| Crystal | Space group | Case | Functional | Remark | Result | observed |
|---|---|---|---|---|---|---|
| cobalt nitride (Co₂N) | Pnnm, No. 58 | treated as non-magnetic | r²SCAN | - | volume 8.9 Å³/atom | Co2N (Pnnm): volume 9.52 Å³/atom (diffraction) |
| yttrium hafnium boride (YHf₂B₆) | P6/mmm, No. 191 | - | r²SCAN | - | formation energy -0.90 eV/atom | - |
| Nd5Ir2O12 | C2/m | - | r²SCAN | - | shear modulus 63 GPa; Young's modulus 165 GPa | - |
| BaMnSbF | P4/nmm, No. 129 | - | r2SCAN+rVV10 | - | shear modulus 28 GPa; Young's modulus 70 GPa | - |
| HoRh2Sn | I4/mmm | (100) surface | r²SCAN | - | surface energy 1.26 J/m2 | - |
| LaAsP₄ | P2₁/m, No. 11 | - | r2SCAN+rVV10 | no self-trapped carrier was found | hole self-trapping energy 0.00 eV | - |
| GaSiTe | R-3m, No. 166 | - | the study of doping limits (r2SCAN+rVV10, against HSE06's band edges) | - | n-type doping limit below the conduction-band bottom 0.19 eV; p-type doping limit above the valence-band top -0.80 eV | - |
| xanthiosite (Ni₃(AsO₄)₂) | P2₁/c, No. 14 | - | r2SCAN+U | - | density 5.35 g/cm³; energy above competing phases -23 meV/atom | density 5.388 g/cm³ (xanthiosite, calculated from X-ray cell) |